DFT results

cubic PbTiO3 (No. 221) was studied in rSCAN, where its energy of formation equals -2.51 eV per atom. When PbTiO3 (P4mm) is measured, the formation enthalpy is -1191 kJ/mol (single crystal, 298 K, Knudsen effusion mass spectrometry with DSC heat capacities). trigonal Ti2NbCN2 (No. 164) ((0001)-plane biaxial strain: -4.5%) was studied in MACE-MPA-0 (machine-learned potential), where its volume equals 9.6 Å³ per atom. orthorhombic CoVS4 (No. 65) was studied in PW91, where its energy of formation equals -0.63 eV per atom. BaSi2 (P6/mmm) (at 1.5 GPa) was studied in RPBE, where its volume equals 25.5 Å³ per atom. In experiments on BaSi2 (P6/mmm) at ambient pressure, the volume is 26.87 Å³/atom (diffraction). Within DFT (PBE), LaPdInO4 (I4mm) (at 4 GPa) is found to have a lattice constant a of 3.969 Å, a lattice constant c of 11.94 Å, a density of 7.486 g/cm³, a mean distance to the nearest neighbour of 2.155 Å, a shortest distance from In to its first shell of neighbours of 2.228 Å and a longest distance from In to its first shell of neighbours of 2.228 Å. wurtzite ZnSe (No. 186) (under biaxial strain of +2.4% in the (10-10) plane, other dimensions fixed) was studied in PBEsol+D3, where its theoretical band gap equals 1.25 eV. Experiment gives unstrained ZnSe (wurtzite, P63mc) a band gap of 2.8 eV (300 K, direct). La2O2Se (P-3m1) was studied in HSE06@PBE, where its theoretical band gap equals 3.50 eV. Within DFT (PBEsol), monoclinic WNbMo2 (No. 10) (remark: without LO-TO splitting) is found to have a top optical phonon of 263 cm⁻¹. Nb2O5 (Pmmn) (-3% biaxial strain in the (010) plane, other dimensions held) was studied in DFT (PBEsol), where its mean distance to the nearest neighbour equals 1.851 Å, its shortest distance from O to its first shell of neighbours equals 1.804 Å and its longest distance from O to its first shell of neighbours equals 2.189 Å. Within DFT (PBEsol), rhombohedral Sn6C5Ge (No. 146) (remark: doubtful: the gap is so narrow that the bands may be crossed or inverted) is found to have a theoretical smallest direct gap of 0.139 eV. Within DFT (r2SCAN), orthorhombic GaAlAsSb (No. 24) is found to have a theoretical smallest direct gap of 1.123 eV. Within DFT (r2SCAN), tetragonal VFe8Zn3O16 (No. 115) is found to have a largest spin moment on one atom of 4.110 μB. rhombohedral Sn4As3 (No. 166) (+2.4% uniaxial deformation along [1-100]) was studied in DFT (PBEsol), where its volume equals 24.9 Å³ per atom. In experiments on unstrained Sn4As3 (R-3m), the volume is 24.76 Å³/atom (diffraction). Within DFT (PBE), MnFe3B4 (Pm) is found to have a density of states within about 0.2 eV of the Fermi level of 0.601 states/eV per atom, a spin polarisation near the Fermi level of -67.96 % and a largest spin moment on one atom of 1.673 μB. tetragonal ReMoO6 (No. 129) was studied in hybrid DFT (HSE06), where its theoretical band gap equals 0.00 eV. Within DFT-LDA, tetragonal Pb2ZrTiO6 (No. 87) ((001)-plane biaxial strain: +3%) is found to have a volume of 13.1 Å³ per atom.